Computed values

| compound | space group | case | measured | method | remark | result |
|---|---|---|---|---|---|---|
| GeSi3O8 | C2 | -1% uniaxial strain along [010] | - | RPBE | - | electron effective mass 0.66 electron masses |
| FeCo9 | Amm2 | at 6 GPa | - | DFT (PBE) | - | volume 10.7 Å³ per atom |
| Rb2MoCl6 | Fm-3m | - | - | DFT (PBE) | - | magnetic moment 0.22 μB per atom |
| hexagonal Hf3Si3N8 | P-6 | - | - | MACE-MPA-0 (machine-learned potential) | without LO-TO splitting | highest zone-center phonon 788 cm⁻¹ |
| orthorhombic Ag3Pd | Cmmm | - | - | DFT (PBE) | - | density of states within about 0.2 eV of the Fermi level 0.297 states/eV per atom; mean Fermi velocity 9.049 10⁵ m/s |
| TiS | Fm-3m | - | TiS (hexagonal, P63/mmc): density = 4.46 g/cm³ (theoretical density) | DFT (PBEsol) | - | density 4.507 g/cm³; mean distance to the nearest neighbour 2.451 Å; lattice constant a 4.902 Å; mean distance from the Ti site to its 6 nearest neighbours 2.451 Å |
| cubic AlGe2TaO6 | Fm-3m | - | - | mBJ | - | electron effective mass 0.34 electron masses |
| BiSb3Se6 | - | sheet, +2.25% biaxial strain in its plane | - | DFT (PBEsol) | - | electron affinity 5.29 eV |
| orthorhombic platinum monosilicide | Pnma | +2% uniaxial strain along [100] | unstrained PtSi (Pnma): volume = 14.95 Å³/atom (diffraction) | PET-OMAD-S (machine-learned potential) | - | volume 15.0 Å³ per atom |
| trigonal Ge2Ga2Te5 | P-3m1 | -2.4% biaxial strain in the (0001) plane | - | DFT-LDA | doubtful: the k-mesh, or the interpolation on it, may be too coarse | density of states within about 0.2 eV of the Fermi level 0.415 states/eV per atom |
| orthorhombic FeNbO4 (ferric niobate) | Cmcm | - | FeNbO4 (P2/c): volume = 10.82 Å³/atom (diffraction) | MACE-MPA-0 (machine-learned potential) | - | volume 13.7 Å³ per atom |
| Ti2NbMoC4 | P2/m | - | - | PET-MAD-S 1.6 (machine-learned potential) | - | volume 10.5 Å³ per atom |